formula & symmetry & system & method & remark & result & experiment \\
\hline
HfI14Mg2Sn3 & P1 & - & HSE & - & E_f -0.85 eV per atom & - \\
CrMg32O40V7 & P2/m & - & r²SCANh & the magnetic order is undecided & highest magnetic moment on any atom 3.14 μB; magnetization 0.02 T; energy of the lowest non-ferromagnetic order relative to the ferromagnetic state -42 meV per magnetic atom & - \\
In4KTe8Tl3 & P422 & (110) facet & r²SCAN+rVV10 & - & surface energy γ 0.35 J/m2 & - \\
TiO(NO3)2 & I212121 & - & r²SCAN+U+rVV10 & - & E_f -1.11 eV per atom & - \\
B2NdO6Sc & R-3 & (01-12) facet, against: SiC & band alignment (HSE06, as a correction to r²SCAN) & 4f levels left out & electron barrier height Φe from cubic SiC calculated with HSE06 2.02 eV; HSE06 hole injection barrier from cubic SiC 2.22 eV; lower of the HSE06 electron and hole injection barriers from cubic SiC at the lowest-energy surface 2.02 eV & - \\
Ca3NaS3Si & P-42m & neutral sulfur vacancy, S-rich & r²SCAN & - & defect formation enthalpy ΔHf 5.07 eV & - \\
C14CsSc19 & I4/m & - & r²SCAN & - & density ρ 3.55 g/cc; formation energy with respect to competing phases 88 meV/atom; crystal binding energy relative to isolated atoms 5.94 eV per atom; electronic DOS g(EF) 0.04 per eV per atom & - \\
MnO4V & Cmcm & - & r²SCAN+U & - & volume per atom 11.8 Å^3/atom & - \\
NbO3Tl & P4mm & - & HSE & - & theoretical min. direct gap 3.57 eV & - \\
La3SmFe2Ga2O12 & R32 & - & r²SCAN & - & volume per atom 11.8 Å^3/atom & - \\
Ba2N3V & Cmce & - & r²SCAN & - & density ρ 5.51 g/cc; formation energy with respect to competing phases -181 meV/atom; crystal binding energy relative to isolated atoms 5.14 eV per atom & - \\
Be7Dy6Ni16 & Fm-3m & hydrogen in an interstitial position & r²SCAN & 4f moments left out & binding energy for single-H insertion 1.30 eV; volume change on inserting one H atom -2.2 Å3; net cell magnetic moment change ΔM for one added H atom 0.00 μB & - \\
CHf7O16 & P21 & - & r²SCAN & - & weighted surface energy γ̄ (Wulff shape) 0.70 J/m2; area fraction of the dominant facet family in the Wulff shape 63 %; equilibrium crystal shape (ECS) elongation 1.02 & - \\
As2O7Ti & P21/c & - & r²SCAN & - & density ρ 3.75 g/cc; formation energy with respect to competing phases -52 meV/atom; crystal binding energy relative to isolated atoms 4.93 eV per atom & - \\
GdO3Si & P21/c & - & an estimate of Ce³⁺'s light (PBEsol ΔSCF and a learned potential's force constants) & - & Ce(III) luminescence Stokes shift (est.) 0.27 eV; estimated FWHM of each of the two Ce³⁺ emission bands at room temperature 225 meV & - \\
LiB6C & Amm2 & (120) surface & r²SCAN & - & surface energy γ 3.12 J/m2 & - \\
Sc2SbSe & R-3m & temperature: 1300, phases: crystal & r²SCAN & - & V_cryst (AIMD, 1300 K) 24.24 Å^3/atom & - \\
Ag2HgSe3SiTe & Cm & - & r²SCAN+rVV10 & - & volume per atom 26.4 Å^3/atom & - \\
Ge3Pr3Sm2 & P63/mcm & - & GGA-PBEsol & 4f moments left out & total magnetic moment per atom 0.00 Bohr magnetons per atom & - \\
RbTh2Sb3 & P-3m1 & - & r²SCAN+rVV10 & - & K0 40 GPa & - \\
Fr2O & Pnma & - & r²SCAN+rVV10 & - & shear elastic modulus 6 GPa; Young's modulus E 17 GPa & - \\
BeSb2 & C2/c & (221) facet & r²SCAN+rVV10 & - & surface energy γ 0.73 J/m2 & - \\
Ba2BiI2K & P-3m1 & - & r²SCAN+rVV10 & - & E_f -1.62 eV per atom & - \\
BiC6Hf8HgZn2 & Pmm2 & - & r²SCAN & - & density ρ 12.19 g/cc; formation energy with respect to competing phases 41 meV/atom; crystal binding energy relative to isolated atoms 6.47 eV per atom; electronic DOS g(EF) 0.21 per eV per atom & - \\
AlSb & F-43m & - & r²SCAN & - & K0 56 GPa & bulk modulus 57 GPa (zincblende, EDXD) \\
CuKO & Ibca & - & HSE & - & formation energy with respect to competing phases 28 meV/atom & - \\
Hf7LiSi7Te7 & P2/c & - & r²SCAN & - & total magnetic moment per atom 0.00 Bohr magnetons per atom & - \\
BaCaGeO4 & Pnma & - & r²SCAN+rVV10 & - & density ρ 4.40 g/cc; formation energy with respect to competing phases 30 meV/atom; crystal binding energy relative to isolated atoms 5.61 eV per atom & - \\
RaTa2Se4 & Pbcm & - & r²SCAN+rVV10 & - & E_f -1.27 eV per atom & - \\
N4Pa3Y & P4/nmm & (001) facet & r²SCAN & - & surface energy γ 1.27 J/m2 & - \\
WMoO6 & P21/c & - & r²SCAN+U & - & theoretical min. direct gap 1.97 eV & - \\
Al4Cr10O21 & R3 & (10-11) facet & r²SCAN & may be polar & surface energy γ 2.22 J/m2 & - \\